According to HSE06@PBE, GeO₄Sn [Cmmm] (-1% biaxial strain in the (001) plane) has a computed smallest direct gap of 2.457 eV. According to DFT-PBE, Rb2Ge2Cl3I3 [Pmmm] (remark: doubtful: the gap is so narrow that the bands may be inverted) has a hole mass (harmonic mean over directions) of 0.049 m_e. According to MACE-MPA-0 (machine-learned potential), cubic lead(II) titanate [Pm3̄m] (started as Pmmm) has a formation energy of -2.4 eV per atom. In experiments on PbTiO3 (macedonite, P4mm), the formation enthalpy is -1198.7 kJ/mol (298.15 K). According to DFT-PBEsol, Hf3ZrO8 [I-42m] (+2.4% biaxial strain in the (100) plane) (remark: doubtful) has a hole mass (harmonic mean over directions) of 1.394 m_e. At the DFT-PBEsol level, Fe₂Ni₂Pt [Cm] (+3% biaxial strain in the (001) plane) shows a longest distance from Ni to its first shell of neighbours of 2.735 Å and a strain normal to the (001) plane of -3.897 %. According to DFT-PBE, ClNZr₂ [P6̄m2] (-1.2% biaxial strain in the (0001) plane) has a density of states within about 0.2 eV of the Fermi level of 0.341 states/eV per atom, a mean Fermi velocity of 4.162 10⁵ m/s, an energy relative to the unstrained cell of 5.051 meV/atom and a mean in-plane stress, positive in tension of -4.431 GPa. At the PET-MAD-S 1.6 (machine-learned potential) level, 10H-ZnS [P63mc] (-1% uniaxial strain along [1-100]) shows a volume of 19 Å³ per atom. When unstrained ZnS (10-layer polytype, P63mc) is measured, the volume is 19.76 Å³/atom (diffraction). At the PBE+D3(BJ) level, S₄TiZr [P3m1] (+1.5% uniaxial strain along [11-20]) shows a lowest optical phonon at the zone centre (negative if imaginary) of -33.43 cm⁻¹. At the DFT-PBE level, a 2D form of chromium(III) oxide chloride (CrOCl) shows an electron affinity of 4.8 eV. According to DFT-PBE, Zr2CO [Fd-3m] has a computed band gap of 0.0 eV. According to PET-OMAD-S (machine-learned potential), lithium metaniobate (LiNbO₃) [P4/mbm] has a bulk modulus of 146 GPa. Measurements on LiNbO3 (R3c) find a bulk modulus of 112 GPa. According to B3LYP, 2H-tungsten(IV) selenide [P6₃/mmc] has a computed band gap of 1.8 eV. As measured, WSe2 (P63/mmc) has a band gap of 1.2 eV (layer-type). According to DFT-PBE, CsN₆W₂ [Fd3̄m] (at 2.5 GPa) has a density of states within about 0.4 eV of the Fermi level of 0.995 states/eV per atom. According to DFT-PBE, aluminium nitride (AlN) [P6₃/mmc] (started as NiAs type) has a density of 3.952 g/cm³, a mean distance to the nearest neighbour of 2.051 Å, a lattice constant a of 2.855 Å, a lattice constant c of 4.881 Å and a shortest distance from Al to another atom of 2.051 Å. Measurements on AlN (wurtzite, P63mc) find a density of 3230 kg/m³ (300 K). According to SevenNet-l3i5+D3(BJ) (machine-learned potential), zinc monoxide (ZnO) [P6₃/mmc] has a formation energy of -1.2 eV per atom. When ZnO (wurtzite, P63mc) is measured, the formation enthalpy is -350.5 kJ/mol (298.15 K). According to DFT-r2SCAN, SrGaAl2Si [P-3m1] (+2% uniaxial strain along [1-100], other dimensions held) has a mean distance to the nearest neighbour of 2.700 Å, a shortest distance from Al to its first shell of neighbours of 2.562 Å and a longest distance from Al to its first shell of neighbours of 2.982 Å.